TiTa2NbMo4 (R-3m), (11-20) surface, 11.3 Å film | HSE06 | computed band gap: 0.00 eV
Sc4Pd2AuGa (R-3m), (10-10) surface, 4.0 Å film | HSE06 | computed band gap: 0.00 eV
ThPd<sub>2</sub>Ge<sub>2</sub> (thorium palladium germanide) (I4/mmm), (1 0 0) surface, 4.3 Å thick layer | r2SCAN | computed band gap: 0.00 eV
HfNb2Sn (P21/m), (100) surface, 8.5 Å film | HSE06 | computed band gap: 0.00 eV
Al<sub>8</sub>Ni<sub>4</sub>Pt<sub>2</sub>IrCu (C2/m) | HSE06 | computed band gap: 0.00 eV
Y-Sc-Cu compound Y<sub>2</sub>ScCu<sub>3</sub> (P4/mmm) | r²SCAN+D3(BJ)-ATM | computed band gap: 0.00 eV
BiAsS3 (Pnma), (010) surface, 3.8 Å film | LDA | computed band gap: 1.92 eV
TiO<sub>2</sub>-II, (1 1 0) surface, 7.0 Å thick layer | HISS | computed band gap: 5.33 eV [experiment: TiO2 (Pbcn): optical gap = 3.18 eV (nanostructure, roughly, taken as an indirect gap, at an unstated temperature, by EELS and diffuse reflectance, on a nanocrystalline powder)]
Ta-W-Mo compound Ta<sub>5</sub>W<sub>6</sub>Mo (Immm) | LDA | computed band gap: 0.00 eV
Sc<sub>4</sub>CP<sub>2</sub> (Pbam) | HSEsol | computed band gap: 0.00 eV
La<sub>2</sub>PbO<sub>5</sub> (lanthanum lead oxide) (Pbam) | r2SCAN | computed band gap: 1.29 eV
PbNbF<sub>6</sub> (lead niobium fluoride) (Fm-3m), (0 0 1) surface, 8.8 Å thick layer | HSE06 (remark: doubtful: a missing or small moment may come from starting with too little spin, or none) | computed band gap: 0.00 eV
YbNi<sub>4</sub>P<sub>2</sub> (ytterbium nickel phosphide) (P4<sub>2</sub>/mnm) | PBEsol | computed band gap: 0.00 eV [experiment: band gap = 0 eV (metallic, no gap)]
Nb-W compound Nb<sub>2</sub>W<sub>5</sub> (R-3m), (0001) surface, 19.3 Å thick layer | optB88-vdW | computed band gap: 0.00 eV
Al<sub>2</sub>S<sub>2</sub>Se (I4<sub>1</sub>md) | r2SCAN | computed band gap: 3.35 eV
Hf-Mn-Ir compound Hf<sub>3</sub>MnIr<sub>2</sub> (P4/mmm), (1 1 0) surface, 4.6 Å thick layer | r²SCAN+rVV10 | computed band gap: 0.00 eV